Calculated properties

Crystal; Space group; Case; lab value; Method; Remark; Result
MnFeCo2Ni4; Pmm2; +2.25% biaxial strain in the (001) plane; -; GGA-PBE; -; "density of states within about 0.2 eV of the Fermi level 0.874 states/eV per atom; spin polarisation near the Fermi level -24.92 %; largest spin moment on one atom 3.244 μB"
MoReS₂Se₂; P6̄m2, hexagonal; +0.5% (0001) biaxial strain; -; r²SCAN+rVV10; -; density of states within about 0.2 eV of the Fermi level 0.502 states/eV per atom
body-centered cubic rubidium; -; -; -; r²SCAN; -; "density of states within about 0.2 eV of the Fermi level 0.827 states/eV per atom; mean Fermi velocity 8.178 10⁵ m/s"
NbWTe₄; P6̄m2, hexagonal; -2% (0001) biaxial strain; -; LDA; -; density of states within about 0.2 eV of the Fermi level 0.628 states/eV per atom
RuNi; P4/mmm, tetragonal; -; -; WC; -; "density of states within about 0.2 eV of the Fermi level 1.347 states/eV per atom; mean Fermi velocity 3.776 10⁵ m/s"
Ti3NbC4; P-43m; -; -; LDA; -; density of states within about 0.2 eV of the Fermi level 0.409 states/eV per atom
LaNbS₄; I4̄m2, tetragonal; -; -; GGA-PBEsol; -; density of states within about 0.2 eV of the Fermi level 0.130 states/eV per atom
Co2NiSi6; P-3m1; -; -; WC; -; density of states within about 0.2 eV of the Fermi level 0.230 states/eV per atom
PtAl; P3m1; -; -; TPSS; -; density of states within about 0.2 eV of the Fermi level 0.382 states/eV per atom
V₃PdCu₃Mg; P4mm, tetragonal; +2.4% biaxial (001) strain at constant perpendicular cell length; -; LDA; doubtful: the average over energy may be far from the value at the Fermi level itself, and can even change the other way; density of states within about 0.2 eV of the Fermi level 0.615 states/eV per atom
Fe2IrAl; P4/mmm; -; -; r²SCAN; -; "density of states within about 0.2 eV of the Fermi level 0.697 states/eV per atom; mean Fermi velocity 3.064 10⁵ m/s; spin polarisation near the Fermi level 8.54 %; largest spin moment on one atom 2.460 μB"
SnSi₃C₂Ge₂; Cm, monoclinic; -; -; GFN1-xTB (tight binding); -; density of states within about 0.2 eV of the Fermi level 0.270 states/eV per atom
InGaS2; P4/mmm; -; -; r²SCAN; -; "density of states within about 0.2 eV of the Fermi level 0.338 states/eV per atom; shear modulus (Hill average) 29.03 GPa; Young's modulus (Hill average) 76.42 GPa; elastic constant C11 107.3 GPa; elastic constant C12 53.60 GPa; elastic constant C13 41.03 GPa"
CuFeSe₂ (copper iron selenide); P4̄2m, tetragonal; -; -; PW91; not the ground state; "density of states within about 0.2 eV of the Fermi level 0.904 states/eV per atom; spin polarisation near the Fermi level -11.67 %; largest spin moment on one atom 2.036 μB"
ordered Ta₀.₅Nb₀.₅; Cmmm, orthorhombic; cell parameters taken from TaW; -; GGA-PBE; -; "density of states within about 0.2 eV of the Fermi level 1.304 states/eV per atom; mean Fermi velocity 5.674 10⁵ m/s"
Ti₂PdNiSi₄; Pm, monoclinic; [010]–[001] shear strain: +6.75%; -; rSCAN; -; density of states within about 0.2 eV of the Fermi level 0.288 states/eV per atom
EuCuO2; R-3m; -; -; r²SCAN; -; "density of states within about 0.2 eV of the Fermi level 0.419 states/eV per atom; mean Fermi velocity 1.147 10⁵ m/s; spin polarisation near the Fermi level 99.99 %; largest spin moment on one atom 5.990 μB"
V₂NbN₃; P6̄, hexagonal; +2.25% (0001) biaxial strain; -; LDA; -; "density of states within about 0.2 eV of the Fermi level 0.260 states/eV per atom; energy relative to the unstrained cell 20.88 meV/atom; mean in-plane stress, positive in tension 15.24 GPa"
CrTi₂VC₄; C2/m, monoclinic; -; -; GGA-PBEsol; -; density of states within about 0.2 eV of the Fermi level 0.455 states/eV per atom
BAlAsSb; Pmm2, orthorhombic; -; -; LAK; doubtful; density of states within about 0.2 eV of the Fermi level 0.023 states/eV per atom
NiAs-type chromium monotelluride; -; -2.4% (112̄0) biaxial strain; unstrained CrTe (NiAs type, P63/mmc): ordered moment = 2.45 μB (for Cr); LDA; -; "density of states within about 0.2 eV of the Fermi level 0.720 states/eV per atom; spin polarisation near the Fermi level 38.12 %; largest spin moment on one atom 3.553 μB; energy relative to the unstrained cell 7.694 meV/atom; mean in-plane stress, positive in tension -2.406 GPa"
ZrTaCl₆; Fm3̄m, cubic; -; -; GGA-PBEsol; -; density of states within about 0.2 eV of the Fermi level 0.523 states/eV per atom
4H-silver; P6₃/mmc, hexagonal; -; -; r²SCAN; -; "density of states within about 0.2 eV of the Fermi level 0.265 states/eV per atom; mean Fermi velocity 14.26 10⁵ m/s"
ZrTiGe2; P-6m2; started as P-6m2; -; LDA; -; "density of states within about 0.2 eV of the Fermi level 0.205 states/eV per atom; mean Fermi velocity 3.925 10⁵ m/s"
CuAu-type NiPt; -; -; Ni0.5Pt0.5 (alloy, Fm-3m): ordered moment = 0.28 μB (for Ni, magnetic diffuse neutron scattering); GGA-PBEsol; -; "density of states within about 0.2 eV of the Fermi level 1.490 states/eV per atom; mean Fermi velocity 3.290 10⁵ m/s; spin polarisation near the Fermi level -50.36 %; largest spin moment on one atom 0.745 μB"
NiAs-type PtSn; -; uniaxially strained by -3% along [112̄0]; -; GGA-PBEsol; -; "density of states within about 0.2 eV of the Fermi level 0.364 states/eV per atom; mean Fermi velocity 9.743 10⁵ m/s; energy relative to the unstrained cell 4.556 meV/atom; uniaxial stress, positive in tension -2.371 GPa"
NiCoO₂; R3̄m, rhombohedral; -; -; revPBE; doubtful; "density of states within about 0.2 eV of the Fermi level 0.390 states/eV per atom; mean Fermi velocity 2.512 10⁵ m/s"
CoAg; P6₃/mmc, hexagonal; -; -; GGA-PBEsol; -; "density of states within about 0.2 eV of the Fermi level 1.147 states/eV per atom; mean Fermi velocity 3.087 10⁵ m/s; spin polarisation near the Fermi level -74.04 %; largest spin moment on one atom 1.806 μB"
Rb₂AgMnF₆; Fm3̄m, cubic; -; -; GGA-PBEsol; -; "density of states within about 0.2 eV of the Fermi level 0.210 states/eV per atom; spin polarisation near the Fermi level 100 %; largest spin moment on one atom 3.740 μB"
PbSi₃C₂Ge₂; Cm, monoclinic; -; -; GGA-PBEsol; -; density of states within about 0.2 eV of the Fermi level 0.248 states/eV per atom
Fe4Ni; Fmmm; -2% biaxial strain in the (001) plane; -; WC; -; "density of states within about 0.2 eV of the Fermi level 0.986 states/eV per atom; spin polarisation near the Fermi level 3.64 %; largest spin moment on one atom 2.366 μB"
C15 ScAl₂; -; -; -; vdW-DF-C09; -; density of states within about 0.2 eV of the Fermi level 0.609 states/eV per atom